DFT results

1. Mg<sub>4</sub>Ni<sub>2</sub>PtO<sub>8</sub> (C2/m): r²SCAN+U theoretical density 5.93 g cm⁻³
2. AlBO<sub>3</sub> (C2/m): AFQMC on the volume (with the RPA's size correction and r²SCAN's curve) V<sub>AFQMC</sub> 7.52 Å³/atom, B<sub>0</sub> (AFQMC) 240 GPa [expt.: AlBO3 (R-3c): volume = 7.91 Å³/atom (diffraction), bulk modulus = 207.2 GPa (synchrotron powder XRD in a diamond anvil cell at room temperature)]
3. VRh<sub>3</sub>Ga<sub>2</sub> (P-3m1): DFT (PBE) volume per atom 14.0 Å³/atom
4. CaY<sub>2</sub>HfO<sub>6</sub> (R3): hybrid DFT (HSE06) computed lowest direct bandgap 6.47 eV, decomposition energy ΔE<sub>d</sub> (compound minus competing phases) 37 meV per atom